{"compound": "MgZn4O5", "space_group": "P3m1", "method": "r²SCANh, of the electrons alone, at long wavelengths", "refractive index anisotropy (Δn)": 0.003, "refractive index": 1.905}
{"compound": "SrDy2O4 (strontium dysprosium oxide)", "space_group": "No. 62", "method": "r²SCAN, of the electrons alone, at long wavelengths", "refractive index anisotropy (Δn)": 0.051, "refractive index": 1.975}
{"compound": "NiCoV4O12", "space_group": "C2", "method": "HSE06, on the structure from r²SCAN+U, of the electrons alone, at long wavelengths", "refractive index anisotropy (Δn)": 0.082, "refractive index": 2.024}
{"compound": "kesterite ZnCu2SiTe4", "method": "r²SCAN, of the electrons alone, at long wavelengths", "refractive index anisotropy (Δn)": 0.010, "refractive index": 3.319}
{"compound": "CuBa2O2Cl", "space_group": "No. 166", "method": "HSE06, of the electrons alone, at long wavelengths", "refractive index anisotropy (Δn)": 0.074, "refractive index": 1.797}
{"compound": "MgO (magnesium oxide)", "method": "HSE06, of the electrons alone, at long wavelengths", "refractive index anisotropy (Δn)": 0.000, "refractive index": 1.724, "observed": "refractive index = 1.74 (periclase, visible light)"}
{"compound": "KRbSbF5", "space_group": "No. 63", "method": "HSE06, of the electrons alone, at long wavelengths", "refractive index anisotropy (Δn)": 0.048, "refractive index": 1.458}
{"compound": "ZrSi2O6", "space_group": "No. 15", "method": "r²SCAN, of the electrons alone, at long wavelengths", "refractive index anisotropy (Δn)": 0.058, "refractive index": 1.729}
{"compound": "AgInSnSe4 (silver indium tin selenide)", "space_group": "No. 82", "method": "r²SCAN, of the electrons alone, at long wavelengths", "refractive index anisotropy (Δn)": 0.017, "refractive index": 2.805}
{"compound": "wurtzite-stannite ZnCu2SiS4", "method": "r²SCANh, of the electrons alone, at long wavelengths", "refractive index anisotropy (Δn)": 0.077, "refractive index": 2.478}
{"compound": "Bi3GaO6 (bismuth gallium oxide)", "space_group": "No. 36", "method": "HSE06, of the electrons alone, at long wavelengths", "refractive index anisotropy (Δn)": 0.106, "refractive index": 2.224}
{"compound": "Al3CrO6", "space_group": "R3", "method": "HSE06, on the structure from r²SCAN, of the electrons alone, at long wavelengths", "refractive index anisotropy (Δn)": 0.012, "refractive index": 1.880}
{"compound": "MoO5P", "space_group": "No. 85", "method": "HSE06, on the structure from r²SCAN+U+rVV10, of the electrons alone, at long wavelengths", "refractive index anisotropy (Δn)": 0.062, "refractive index": 1.958}
{"compound": "stannite CdCu2SiTe4", "space_group": "No. 121", "method": "HSEsol, of the electrons alone, at long wavelengths", "refractive index anisotropy (Δn)": 0.049, "refractive index": 3.030}
{"compound": "ScGa3N4", "space_group": "Cm", "method": "r²SCAN, of the electrons alone, at long wavelengths", "refractive index anisotropy (Δn)": 0.032, "refractive index": 2.403}
{"compound": "Ba2AsCl", "space_group": "R-3m", "method": "HSEsol, of the electrons alone, at long wavelengths", "refractive index anisotropy (Δn)": 0.241, "refractive index": 2.287}
{"compound": "Rb2HfO3 (rubidium hafnium oxide)", "space_group": "No. 63", "method": "r²SCAN0, of the electrons alone, at long wavelengths", "refractive index anisotropy (Δn)": 0.064, "refractive index": 1.673}
{"compound": "scheelite-type BaWO4", "space_group": "I41/a", "method": "r²SCAN0, of the electrons alone, at long wavelengths", "refractive index anisotropy (Δn)": 0.002, "refractive index": 1.754, "observed": "refractive index = 1.84"}
{"compound": "LiNbO3-type SnZnO3", "space_group": "No. 161", "method": "HSE06, of the electrons alone, at long wavelengths", "refractive index anisotropy (Δn)": 0.031, "refractive index": 2.007}
{"compound": "ZnSe (zinc selenide)", "method": "r²SCAN, of the electrons alone, at long wavelengths", "refractive index anisotropy (Δn)": 0.000, "refractive index": 2.530, "observed": "refractive index = 2.43 (below the gap)"}
{"compound": "ZnAl2Te4 (zinc aluminum telluride)", "space_group": "No. 82", "method": "r²SCANh, of the electrons alone, at long wavelengths", "refractive index anisotropy (Δn)": 0.009, "refractive index": 2.630}
{"compound": "Li7W5O16 (lithium tungsten oxide)", "space_group": "No. 1", "method": "HSE06, on the structure from r²SCAN+U+rVV10, of the electrons alone, at long wavelengths", "refractive index anisotropy (Δn)": 0.339, "refractive index": 2.202}
{"compound": "CuCd2GaTe4 (copper cadmium gallium telluride)", "space_group": "No. 82", "method": "HSEsol, of the electrons alone, at long wavelengths", "refractive index anisotropy (Δn)": 0.007, "refractive index": 2.897}
{"compound": "Mo3As2O12", "space_group": "No. 14", "method": "HSE06, of the electrons alone, at long wavelengths", "refractive index anisotropy (Δn)": 0.136, "refractive index": 1.844}